At the PBE level, Mg2MnH7 (Fmm2, #42) shows a magnetization M of 0.0 Bohr magnetons per atom.

At the r2SCAN+rVV10 level, H3AsO4 (P1, #1) (spin-restricted) shows an enthalpy of formation of -1.1 eV per atom. In the lab, H3AsO4 (phase not stated) shows a formation enthalpy of -906.3 kJ/mol (298 K).

At the r2SCAN level, LiRhF6 (R-3, #148) shows a K_0 of 22 GPa.

At the r2SCAN level, OsNF2 (Cc, #9) shows an enthalpy of formation of -1.1 eV per atom.

At the r2SCAN level, LuZn3 (P63/mmc) shows a volume per atom of 17 Å3/atom.

At the HSE06 level, BiHgF5 (P3m1, #156) shows an enthalpy of formation of -1.9 eV per atom.

At the r2SCAN+D4 level, BiCdO2I (I4mm, #107) shows a computed lowest direct bandgap of 2.39 eV. Measurements on BiCdO2I (alloy, I4/mmm) find a band gap of 2.52 eV (nanostructure, optical absorption edge).

At the PBEsol+DMFT at 600 K, paramagnetic level, SrMn2Sb2 (I4/mmm, #139) (double counting: following, kelvin: 600) shows a band gap of the paramagnetic state from DMFT of 0.2 eV, a largest screened local moment along one axis from paramagnetic DMFT of 4.6 μB and a largest instantaneous local magnetic moment along one axis from DMFT of 4.66 μB.

According to r2SCAN, HfMnH3 (Cmcm, #63) has a volume per atom of 8 Å3/atom.

At the r2SCAN+rVV10 level, dicobalt phosphide (P4/nmm, #129) shows an enthalpy of formation of -0.4 eV per atom. Measurements on Co2P (Pnma) find a formation enthalpy of -45 kcal/mol (298 K).

According to r2SCAN, Ba3SiO3 (Cmcm) has a volume per atom of 22 Å3/atom.

According to r2SCAN, TiNiGa (P-62m) has a density ρ of 7.16 g/cm^3, a signed distance to the hull of all other phases (positive above) of -35 meV atom⁻¹, an E_coh of 4.64 eV per atom and a total density of states (TDOS) at E_F of 0.44 per eV per atom.

At the r2SCAN level, Ag5Bi3O12 (R-3) shows a density ρ of 8.35 g/cm^3, a signed distance to the hull of all other phases (positive above) of 50 meV atom⁻¹, an E_coh of 3.29 eV per atom and a total density of states (TDOS) at E_F of 0.23 per eV per atom.

At the r2SCAN+rVV10 level, MnCrSe2 (Pmc2_1, #26) shows an enthalpy of formation of -0.6 eV per atom.

According to r2SCAN, Cr(SO4)Cl (P4/nmm, #129) has a maximum local moment m_max of 2.41 μB, a net magnetization of 0.00 T and a lowest energy among non-FM spin configurations, referenced to FM of -26 meV per magnetic atom.

At the r2SCAN+U level, K2Ni3F9 (P-3m1, #164) shows a magnetization M of 0.4 Bohr magnetons per atom.